* ZrAg₂Cl₆ (space group R3̄): rVV10 (remark: without LO-TO splitting) highest zone-center phonon 312 cm⁻¹
* CdMgLi₂Sb₂ (space group P4̄m2): PET-MAD-S 1.6+D3(BJ) (machine-learned potential) (remark: without LO-TO splitting) highest zone-center phonon 331 cm⁻¹
* titanium nitride (TiN): DFT-HSE06 (remark: without LO-TO splitting) highest zone-center phonon 550 cm⁻¹
* AlBN2 (space group Pmn21), at 4 GPa: DFT-r2SCAN (remark: without LO-TO splitting) highest zone-center phonon 1010 cm⁻¹
* La3YO (space group Pm-3m): DFT (LDA) (remark: without LO-TO splitting) highest zone-center phonon 309 cm⁻¹
* BaLa2ZnSe5 (space group I4/mcm): DFT-r2SCAN (remark: without LO-TO splitting) highest zone-center phonon 254 cm⁻¹
* AgGeBi (space group P3m1): DFT-PBEsol (remark: without LO-TO splitting) highest zone-center phonon 181 cm⁻¹
* Sn₂HgNiY (space group I4̄m2): SOGGA (remark: without LO-TO splitting) highest zone-center phonon 216 cm⁻¹
* Nb3Te4 (space group P63/m): DFT-r2SCAN (remark: without LO-TO splitting) highest zone-center phonon 245 cm⁻¹
* WTiSSe₃ (space group P3m1): rVV10 (remark: without LO-TO splitting) highest zone-center phonon 328 cm⁻¹
* Zn₂MgSe₃ (space group I4̄m2): DFT-PBEsol (remark: without LO-TO splitting) highest zone-center phonon 321 cm⁻¹
* AlZnCa (space group Imma): PET-OMAD-S (machine-learned potential) (remark: without LO-TO splitting) highest zone-center phonon 313 cm⁻¹
* AuSrAs (space group P6̄m2), constrained to the SrAuP lattice: PET-MAD-S 1.6 (machine-learned potential) (remark: without LO-TO splitting) highest zone-center phonon 197 cm⁻¹
* GaAgNiLa (space group R3m), constrained to the LaNiCuGa lattice: DFT-HSE06 (remark: without LO-TO splitting) highest zone-center phonon 223 cm⁻¹
* Ga2SeS (space group P3m1), +0.5% uniaxial strain along [1-100]: HSE06+D3(BJ) (remark: without LO-TO splitting) highest zone-center phonon 352 cm⁻¹; vs experiment: unstrained GaSe0.5S0.5 (alloy, layered hexagonal, P63/mmc): highest zone-centre phonon = 340 cm⁻¹ (Raman spectroscopy)
* InCuSnS3 (space group P21/m): DFT-PBEsol (remark: without LO-TO splitting) highest zone-center phonon 278 cm⁻¹
* ScTe (space group P-6m2): DFT-PBEsol (remark: without LO-TO splitting) highest zone-center phonon 223 cm⁻¹
* NaGaO2 (space group I-42d): DFT-HSE06 (remark: without LO-TO splitting) highest zone-center phonon 748 cm⁻¹
* BiAgBaS₃ (space group P2₁/m): PET-MAD-S 1.6 (machine-learned potential) (remark: without LO-TO splitting) highest zone-center phonon 256 cm⁻¹
* GaCuGe₂O₆ (space group R3): DFT-r2SCAN (remark: without LO-TO splitting) highest zone-center phonon 699 cm⁻¹
* Mg₂BaCs₂S₄ (space group C2/m): DFT-r2SCAN (remark: without LO-TO splitting) highest zone-center phonon 387 cm⁻¹
* GaPS2Se2 (space group C2), on the lattice of InPS2Se2: DFT-PBEsol (remark: without LO-TO splitting) highest zone-center phonon 515 cm⁻¹
* SnGeSi (space group C2/m), -0.8% isotropic strain within the (100) plane: DFT-PBEsol (remark: without LO-TO splitting) highest zone-center phonon 434 cm⁻¹
* NbCo5 (space group Cmmm): MACE-MPA-0 (machine-learned potential) (remark: without LO-TO splitting) highest zone-center phonon 236 cm⁻¹